At the r2SCAN+rVV10 with HSE06 band edges level, Pm-3m ScAl3(100) on Pnma CaSnO3(010) (remark: this method failed a lab check: a barrier's change between two metals on one substrate) shows an n-type Schottky barrier height of 0.682 eV and a p-type Schottky barrier height of 3.53 eV.
At the r2SCAN+rVV10 level, Pnma nickel germanide (001) covered by P63/mmc niobium diselenide (0001) shows an ideal work of separation (W_sep) of 1.26 J/m^2, a minimum interfacial distance of 2.42 Å and a V_CPD of 1.16 eV.
According to r2SCAN+rVV10 with HSE06 band edges, the R-3m RbNdO2 (10-14)/P212121 arsenic pentoxide (100) heterointerface (remark: 4f levels left out) has a VBM of RbNdO2 relative to As2O5 of 1.93 eV and a CBM of RbNdO2 relative to As2O5 of 2.93 eV.
At the r2SCAN+rVV10 with HSE06 band edges level, F-43m GaP(110) on Pm-3m SrTiO3(110), fit 3 shows a VBM of GaP relative to SrTiO3 of 1.67 eV and a CBM of GaP relative to SrTiO3 of 0.551 eV.
At the DFT-r2SCAN level, orthorhombic MgGeN2 (Pna21) shows a calculated band gap of 3.29 eV. Experiment gives MgGeN2 (Pna21) a band gap of 4.28 eV (film, optical transmittance).
At the r2SCAN+rVV10 with HSE06 band edges level, the Fm-3m cesium fluoride (110)/F-43m cadmium sulfide (110) heterointerface, lattice match 2 shows a VBM of CsF relative to CdS of -2.75 eV and a CBM of CsF relative to CdS of 2.49 eV.
At the r2SCAN+rVV10 level, 4H silicon carbide (11-20) covered by P63/mmc zirconium (10-10) shows a minimum interfacial distance of 2.16 Å and a dipole-induced potential shift at the interface of -0.847 eV.
At the r2SCAN+rVV10 with HSE06 band edges level, R-3m RbErO2(0001) on R-3m Sr2NI(0001) (remark: 4f levels left out) shows a VBM of RbErO2 relative to Sr2NI of 1.48 eV and a CBM of RbErO2 relative to Sr2NI of 3.77 eV.
At the r2SCAN+rVV10 level, zirconium silicate (101) with a tungsten (110) overlayer shows an interlayer distance at the interface of 2.16 Å.
At the r2SCAN+rVV10 level, P-3m1 magnesium iodide (0001) covered by P21/m Ir4Si5 (100) shows a minimum interfacial distance of 3.04 Å and a dipole-induced potential shift at the interface of 0.727 eV.
At the r2SCAN+rVV10 with HSE06 band edges level, the C2/m gallium oxide (100)/R-3m LiRhO2 (10-14) heterointerface shows a VBM of Ga2O3 relative to LiRhO2 of -2.37 eV and a CBM of Ga2O3 relative to LiRhO2 of -1.59 eV.
At the DFT-r2SCAN level, As2 Ge2 Sr1 (P42mc, #105) shows a K_0 of 51 GPa.
At the r2SCAN+rVV10 level, Al-terminated vanadium aluminum carbide (0001) with a cobalt aluminide (110) overlayer shows a separation work of 3.65 J/m^2, a metal–substrate work of adhesion W_a (not exceeding 2σ_metal) of 3.65 J/m^2, a Young–Dupré contact angle of 68.6 degrees and an interlayer distance at the interface of 2.14 Å.
At the DFT-r2SCAN level, Hf9HgSn2 intermetallic (P42/mmc, #131) shows a volume of 21.4 Å³ per atom.
At the HSE06+SOC level, In0.75Ga0.25As/In0.8125Al0.1875As on InP(001) shows a CBM of In0.8125Al0.1875As relative to In0.75Ga0.25As of 0.220 eV, a VBM of In0.75Ga0.25As relative to In0.8125Al0.1875As of 0.0831 eV, a calculated band gap of In0.75Ga0.25As of 0.448 eV and a calculated band gap of In0.8125Al0.1875As of 0.751 eV.
At the DFT-r2SCAN level, TiV4WB2 (titanium vanadium tungsten boride) (Amm2, #38) (partner: MgO(001), face: (0 0 1)) shows a W_ad on MgO(001) (r2SCAN) of 2.18 J/m^2 and a r2SCAN ratio of work of adhesion on MgO(001) to work of cohesion of 0.47.
According to r2SCAN+rVV10 with HSE06 band edges, the Fm-3m sodium bromide (100)/F-43m NbRuSb (110) heterointerface has a VBM of NaBr relative to NbRuSb of -3.95 eV and a CBM of NaBr relative to NbRuSb of 0.396 eV.
According to r2SCAN+rVV10, Pnma yttrium scandate (100) covered by Fm-3m platinum (110) (remark: this method failed a lab check: work of separation) has an ideal work of separation (W_sep) of 1.94 J/m^2.
At the r2SCAN+rVV10 level, Pnnm PtGe2(110) on F-43m TiPtGe(110) shows a minimum interfacial distance of 2.43 Å and a dipole-induced potential shift at the interface of 0.268 eV.
According to r2SCAN+rVV10, monolayer MoSSe (Se side down) on Nb2CS2 has an unrelaxed work of adhesion of 0.375 J/m^2, an equilibrium interlayer distance d_eq of 3.20 Å, a work function Φ of the contact of 5.78 eV and a vacuum-level shift ΔE_vac upon sheet adsorption of 0.316 eV.
At the r2SCAN+rVV10 level, P63mc gallium nitride (11-20) covered by Pna21 magnesium silicon nitride (010), lattice match 2 shows an ideal work of separation (W_sep) of 4.12 J/m^2, a minimum interfacial distance of 1.79 Å and a dipole-induced potential shift at the interface of -0.781 eV.
According to r2SCAN+rVV10, P63mc zinc oxide (10-10) covered by Pm-3m TmAu (100) has a minimum interfacial distance of 2.02 Å and a dipole-induced potential shift at the interface of -0.899 eV.
According to r2SCAN+rVV10 with HSE06 band edges, the Fm-3m sodium sulfide (111)/Fm-3m sodium telluride (111) heterointerface has a VBM of Na2S relative to Na2Te of -0.610 eV and a CBM of Na2S relative to Na2Te of 0.256 eV.
According to DFT-r2SCAN, a (110) slab of Al1 La1 O6 Sc1 Y1 (P42, #77) has a surface formation energy of 1.39 J/m^2.
At the r2SCAN+rVV10 level, a bilayer of Ca3Cu2O4Br2 shows a work of adhesion (W_ad) of 0.292 J/m^2, an in-plane interlayer spring constant per unit area (k_∥) of 24.4 GPa/nm and an interlayer distance between facing atomic planes of 2.72 Å.
At the r2SCAN+rVV10 level, R3m barium titanate (11-20) covered by P42/nmc hafnium oxide (100) shows an ideal work of separation (W_sep) of 1.72 J/m^2, a minimum interfacial distance of 1.97 Å and a dipole-induced potential shift at the interface of 0.315 eV.
According to r2SCAN+rVV10 with HSE06 band edges, Pnnm copper diselenide (010) deposited on Pnma tin selenide (100) (remark: this method failed a lab check: a barrier's change between two metals on one substrate) has an n-type Schottky barrier height of 0.898 eV and a p-type Schottky barrier height of 0.0849 eV.
At the r2SCAN+rVV10 level, I23 Bi12GeO20 (100) covered by Fm-3m barium sulfide (100) shows an ideal work of separation (W_sep) of 0.730 J/m^2, a minimum interfacial distance of 2.48 Å and a dipole-induced potential shift at the interface of -0.898 eV.
At the r2SCAN+rVV10 with HSE06 band edges level, P63/mmc AuSn (0001) deposited on Fm-3m cadmium fluoride (111) (remark: this method failed a lab check: a barrier's change between two metals on one substrate) shows an n-type Schottky barrier height of 0.528 eV and a p-type Schottky barrier height of 4.70 eV.
According to r2SCAN+rVV10 with HSE06 band edges, P-6m2 WC(10-11) on P63mc ZnS(10-10) [4H polytype] (remark: this method failed a lab check: a barrier's change between two metals on one substrate) has an n-type Schottky barrier height of 1.47 eV and a p-type Schottky barrier height of 1.97 eV.
According to derived from HSE06 and from an estimate of the branch point (r2SCAN+rVV10), cadmium diarsenide (I4122, #98) has a shifted branch-point energy relative to the valence band maximum of 0.51 eV.
According to r2SCAN+rVV10, P63/mmc Ti(0001) on P63/mmc Al5C3N(0001) (remark: this method failed a lab check: work of separation) has an ideal work of separation (W_sep) of 2.40 J/m^2.